First-principles data

## LiBr (I4/mmm), under +2% of biaxial strain in the (001) plane
DFT-LDA results
calculated largest eigenvalue gap in the neighborhood of the Fermi level: 4.516 eV
calculated energy gap between occupied and unoccupied states: 4.516 eV
expt.: unstrained LiBr (rock salt, Fm-3m): band gap = 7.6 eV (mostly low-temperature values)

## GaAl2N3 (P63mc, no. 186), V_Al (q = 0) (site 2 of 2), 48-atom cell
hybrid DFT (HSE06) results
remark: doubtful
calculated largest eigenvalue gap in the neighborhood of the Fermi level: 1.130 eV
expt.: GaAl2N3 (alloy, P63mc): band gap = 4.87 eV (film, optical transmittance and reflectance)

## InGa2AlO6 (R3, no. 146)
DFT (PBE) results
calculated largest eigenvalue gap in the neighborhood of the Fermi level: 2.652 eV
calculated energy gap between occupied and unoccupied states: 2.652 eV

## Ba2TiSnO6 (Fm-3m, no. 225), Sn_Ti (q = 0), 40-atom cell
hybrid DFT (HSE06) results
calculated largest eigenvalue gap in the neighborhood of the Fermi level: 4.591 eV
calculated energy gap between occupied and unoccupied states: 4.591 eV

## β-BiI
DFT-LDA results
calculated largest eigenvalue gap in the neighborhood of the Fermi level: 0.660 eV
calculated energy gap between occupied and unoccupied states: 0.660 eV
expt.: band gap = 0.12 eV (at 316 K, by angle-resolved photoemission, on a single crystal)

## alpha-Sr3P2O8 (R-3m), F substituting for O (2-fold site), 3.12% F
DFT (r2SCAN) results
calculated largest eigenvalue gap in the neighborhood of the Fermi level: 2.598 eV
calculated energy gap between occupied and unoccupied states: 2.195 eV

## CsRbGeF6 (F-43m, no. 216), V_Cs (q = 0), 36-atom cell
DFT (PBEsol) results
calculated largest eigenvalue gap in the neighborhood of the Fermi level: 6.034 eV
calculated energy gap between occupied and unoccupied states: 0.000 eV

## ordered AlAs0.5Sb0.5 (R3m, no. 160), H_i (q = 0), 28-atom cell
revPBE+D3(BJ) results
calculated largest eigenvalue gap in the neighborhood of the Fermi level: 0.672 eV
calculated energy gap between occupied and unoccupied states: 0.000 eV

## B1 PbSe, Bi_Pb, 6.25% Bi
LAK results
calculated largest eigenvalue gap in the neighborhood of the Fermi level: 1.003 eV
calculated energy gap between occupied and unoccupied states: 0.000 eV
expt.: undoped PbSe (Fm-3m): band gap = 0.28 eV (direct)

## MgZnSi2O6 (R3, no. 146), vanadium substitutional on silicon (site 1 of 2), 1 in 8
DFT (PBEsol) results
calculated largest eigenvalue gap in the neighborhood of the Fermi level: 2.295 eV
calculated energy gap between occupied and unoccupied states: 0.257 eV

## In4NPAs2 (P1, no. 1)
r2SCAN0+D4 results
remark: doubtful: the step to a band edge, which was taken from another method's bands, may not hold here
calculated largest eigenvalue gap in the neighborhood of the Fermi level: 0.589 eV
calculated energy gap between occupied and unoccupied states: 0.589 eV

## In3GaSe3S (P3m1, no. 156)
hybrid DFT (HSE06) results
calculated largest eigenvalue gap in the neighborhood of the Fermi level: 1.282 eV
calculated energy gap between occupied and unoccupied states: 1.282 eV

## GeSi2N4 (Pm, no. 6), V_N (q = 0) (site 6 of 8), 28-atom cell
DFT-LDA results
calculated largest eigenvalue gap in the neighborhood of the Fermi level: 0.792 eV
calculated energy gap between occupied and unoccupied states: 0.000 eV

## Ga3PAs2 (Imm2), neutral P interstitial, 30-atom cell
PBEsol+D3(BJ) results
calculated largest eigenvalue gap in the neighborhood of the Fermi level: 0.344 eV
calculated energy gap between occupied and unoccupied states: 0.000 eV

## Zn2SnGeO6 (R3), neutral Ge-on-Zn antisite (site 2 of 2), 40-atom cell
HSE06@PBE results
calculated largest eigenvalue gap in the neighborhood of the Fermi level: 2.107 eV
calculated energy gap between occupied and unoccupied states: 0.892 eV

## GaAl3N4 (P3m1)
DFT-LDA results
calculated largest eigenvalue gap in the neighborhood of the Fermi level: 3.492 eV
calculated energy gap between occupied and unoccupied states: 3.492 eV
expt.: Al0.75Ga0.25N (alloy, wurtzite, P63mc): band gap = 5.25 eV (film, 300 K, deep-UV photoluminescence)